Compound & Symmetry & Case & observed & Functional & Remark & Volume per atom [Å3/atom] \\
\hline
In$_2$GeTe & I$\bar{4}$2d & - & - & SOGGA & - & 31.8 \\
Ta$_3$WCo$_2$ & Fmm2 & biaxial ε$_∥$ = -0.75%, (001) plane & - & MACE-MPA-0 (machine-learned potential) & - & 15.1 \\
Sr6Bi3IBr2 & C2/m & - & - & PET-OMat-S (machine-learned potential) & - & 40.1 \\
Pt$_3$S$_8$ & R$\bar{3}$ & - & - & DFT-r2SCAN & - & 18.3 \\
RuAl$_3$ & Pm$\bar{3}$n & - & - & SOGGA11 & - & 14.8 \\
ordered Ba$_{0.5}$Sr$_{0.5}$Cu & P4/mmm & - & - & DFT (LDA) & - & 24.7 \\
sulfurous anhydride (SO$_2$) & Aea2 & - & volume = 18.45 Å³/atom (143 K, diffraction) & r2SCAN+D3(BJ) & doubtful & 17.4 \\
CaZn$_2$PBr$_3$ & Pm & - & - & WC & - & 26.5 \\
ZnPt$_2$Si$_2$ & C2/m & - & - & r2SCAN-L & - & 16.3 \\
Sr$_2$ZrPbO$_6$ & R3 & - & - & WC & - & 14.5 \\
ScRh$_2$NiB & P4/mmm & - & - & WC & - & 12.9 \\
Al$_7$P$_2$As$_3$Sb$_2$ & R3m & biaxial ε$_∥$ = -3%, (10$\bar{1}$0) plane & - & PET-MAD-S 1.6 (machine-learned potential) & - & 23.0 \\
ordered In$_{0.5}$Ga$_{0.5}$Sb & P3m1 & - & - & PET-OMAD-S (machine-learned potential) & - & 31.5 \\
Sc4As3S & Cmmm & -1% biaxial strain in the (001) plane & - & r2SCAN+SOC & - & 19.5 \\
Mg6TiO8 & Fm-3m & +1.5% uniaxial strain along [001] & - & DFT-HSE06 & - & 10.0 \\
dicobalt nitride (Co$_2$N) & Pnnm & - & volume = 9.52 Å³/atom (diffraction) & DFT (LDA) & - & 8.6 \\
Ba3In3Ge2SbO14 & P321 & - & - & SevenNet-l3i5+D3(BJ) (machine-learned potential) & - & 16.3 \\
CuAu-ordered CGSe & - & - & CuGaSe2 (I-42d): volume = 21.76 Å³/atom (293 K, diffraction) & DFT (LDA) & - & 21.0 \\
CdMg$_4$S$_4$Se & I$\bar{4}$m2 & biaxial ε$_∥$ = -4.5%, (110) plane & - & r2SCAN+D4 & - & 22.8 \\
InScB2As4 & I-42m & - & - & DFT-PBEsol & - & 18.9 \\
MgIr$_2$Sn$_2$ & P$\bar{3}$m1 & - & - & SOGGA11 & - & 19.2 \\
W$_2$Co & I4/mcm & - & - & AM05 & - & 13.8 \\
CuBC4N4 & P-43m & -4.5% uniaxial strain along [001] & - & DFT-HSE06 & - & 16.0 \\
Fe$_2$Co$_2$PtNi & P4/mmm & - & - & EAM (force field) & - & 11.5 \\
L12 VRh$_3$ & - & uniaxial strain ε = +2.4% along [001] & unstrained VRh3 (Pm-3m): volume = 13.55 Å³/atom (diffraction) & PET-MAD-S 1.6 (machine-learned potential) & - & 13.6 \\
ZrNbRuC & P$\bar{6}$m2 & - & - & r2SCAN-L & - & 14.7 \\
RuCoNiAl$_3$ & P4mm & - & - & DFT-HSE06 & - & 12.1 \\
Ga3AlP4 & R3m & - & - & DFT-r2SCAN & - & 20.3 \\
AcLuSe3 & Cmcm & - & - & DFT-r2SCAN & - & 28.0 \\
SrAu$_5$ & F$\bar{4}$3m & - & SrAu5 (P6/mmm): volume = 21.10 Å³/atom (diffraction) & DFT-PBEsol & - & 19.8 \\
PtS2Cl2 & C2/m & +0.8% uniaxial strain along [010] & - & rVV10 & - & 21.4 \\
BeZnTe$_2$ & I$\bar{4}$2d & - & - & HISS & - & 25.2 \\